DFT results

| Formula | Space group | Case | Theory | Result | measured |
|---|---|---|---|---|---|
| GeO2Sn | P4/nmm, #129 | - | rev-vdW-DF2 | computed widest gap near the Fermi level 0.913 eV; computed gap between filled and empty levels 0.913 eV | - |
| BiSbTe3 | - | free-standing 2D crystal, with +0.8% equibiaxial strain applied in the sheet plane | DFT-HSE06 | computed widest gap near the Fermi level 1.096 eV; computed gap between filled and empty levels 1.096 eV | - |
| MgSe3Te2Zn4 | Cm, #8 | - | HSE06@PBE | computed widest gap near the Fermi level 2.055 eV; computed gap between filled and empty levels 2.055 eV | - |
| GaAlAs2 | P1 | neutral Ga-on-Al antisite (site 2 of 2), 36-atom cell | DFT-HSE06 | computed widest gap near the Fermi level 1.747 eV; computed gap between filled and empty levels 1.747 eV | - |
| AsClInLu | - | neutral missing Cl atom in a sheet, periodic cell with 36 atoms | HSE06+D4 | computed widest gap near the Fermi level 0.966 eV; computed gap between filled and empty levels 0.868 eV; net spin moment of the cell 1 μB; largest spin moment on one atom 0.043 μB | - |
| GeO8Si2Sn | P1, #1 | - | HSE06@PBE | computed widest gap near the Fermi level 5.138 eV; computed gap between filled and empty levels 5.138 eV | - |
| Ge3Sn3N8 | C2 | neutral N vacancy (site 3 of 4), 28-atom cell | DFT-HSE06 | computed widest gap near the Fermi level 1.177 eV; computed gap between filled and empty levels 0.000 eV | - |
| wurtzite magnesium telluride | - | neutral missing Mg atom, periodic cell with 36 atoms | DFT-HSE06 | computed widest gap near the Fermi level 2.554 eV; net spin moment of the cell 2 μB; largest spin moment on one atom 0.300 μB | undoped MgTe (β, wurtzite, P63mc): band gap 3.49 eV (direct) |
| Mg2O6SiSn | R3, #146 | substitutional Ga on the Sn site, 1 in every 4 substituted | DFT-PBE | computed widest gap near the Fermi level 3.546 eV; computed gap between filled and empty levels 0.000 eV | - |
| HfO2 (hafnium oxide) | Pca21, #29 | neutral missing O atom (4-fold site), periodic cell with 24 atoms | DFT (LDA) | computed widest gap near the Fermi level 2.269 eV; computed gap between filled and empty levels 1.265 eV | undoped HfO2 (monoclinic, P21/c): band gap 5.8 eV |
| Ga2Al2Se3S3 | P1 | Cl substituting for S (next to 2 Al and 1 Ga), 16.7% Cl | DFT-r2SCAN | computed widest gap near the Fermi level 1.285 eV; computed gap between filled and empty levels 0.000 eV | - |
| 6H-ZnS | P63mc | neutral Zn interstitial, 36-atom cell | optB88-vdW | computed widest gap near the Fermi level 1.257 eV; computed gap between filled and empty levels 0.723 eV | undoped ZnS (6H, P63mc): band gap 3.84 eV |
| HgZnSSe | P3m1 | neutral S-on-Se antisite (next to 4 Zn), 32-atom cell | DFT-HSE06 | computed widest gap near the Fermi level 0.805 eV; computed gap between filled and empty levels 0.805 eV | - |
| SiO2 (silica) | C2/c, #15 | substitutional Ge on the Si site, 1 in every 12 substituted | DFT-PBE | computed widest gap near the Fermi level 5.404 eV; computed gap between filled and empty levels 5.404 eV | undoped SiO2 (phase not stated): band gap 9.0 eV (indirect) |
| rock-salt MgS | Fm-3m | Sb substituting for S, 1 in 27 | DFT-PBEsol | computed widest gap near the Fermi level 1.489 eV; computed gap between filled and empty levels 0.000 eV | - |
| Li3PSe4 (lithium tetraselenophosphate) | I-42m, #121 | - | DFT-PBE | computed widest gap near the Fermi level 1.865 eV; computed gap between filled and empty levels 1.865 eV | - |
| GeN8Si3Sn2 | Pm, #6 | neutral Sn interstitial, periodic cell with 28 atoms | r²SCAN+D3(BJ)-ATM | computed widest gap near the Fermi level 1.218 eV; computed gap between filled and empty levels 1.218 eV | - |
| Cr2MoSi6 | C222, #21 | - | vdW-DF-cx | computed widest gap near the Fermi level 0.230 eV; computed gap between filled and empty levels 0.230 eV | - |
| InAlSn2O6 | R3 | - | WC | computed widest gap near the Fermi level 1.108 eV; computed gap between filled and empty levels 1.108 eV | - |
| rhombohedral aluminum carbide | - | - | B3LYP | computed widest gap near the Fermi level 2.881 eV; computed gap between filled and empty levels 2.881 eV | band gap 2.0 eV (approximate value) |
| S7Sn4Te | R3m, #160 | - | DFT-PBEsol | computed widest gap near the Fermi level 0.236 eV; computed gap between filled and empty levels 0.236 eV | - |
| Ag2Cl5Na3 | Immm, #71 | neutral Na interstitial, periodic cell with 30 atoms | PBE+D3 | computed widest gap near the Fermi level 1.737 eV; computed gap between filled and empty levels 0.000 eV | - |
| AlGa3N4 | Pm, #6 | - | DFT-HSE06 | computed widest gap near the Fermi level 3.505 eV; computed gap between filled and empty levels 3.505 eV | AlGa3N4 (alloy, P63mc): band gap 3.95 eV (film, 106 nm, 300 K, spectroscopic ellipsometry) |
| Hf2S2Se4Zr | Cm, #8 | - | r²SCANh | computed widest gap near the Fermi level 1.453 eV; computed gap between filled and empty levels 1.453 eV | - |